DFT results

Compound	Symmetry	Case	Functional	Result	experiment
Ga3Te2Se	#12	-	PBE+D3(BJ)	unit-cell parameter a 17.35 angstrom; lattice constant b 4.000 angstrom; c 10.18 angstrom	-
Mo4S3Se2Te3	#156	-	PBE+D3(BJ)	unit-cell parameter a 3.306 angstrom; c 25.54 angstrom	-
TiVS2	-	film with its surfaces parallel to the (010) planes, ≈12-Å-thick layer, indices in the ordered crystal's lattice basis	DFT (PBEsol)	unit-cell parameter a 3.256 angstrom; lattice constant b 5.884 angstrom; mean distance to the closest neighbouring atom 2.320 angstrom; geometric thickness (center to center of the outermost atoms) 10.48 angstrom	-
rock-salt LuS	#225	-	DFT (PBEsol)	unit-cell parameter a 5.307 angstrom	a = 5.348 Å (diffraction)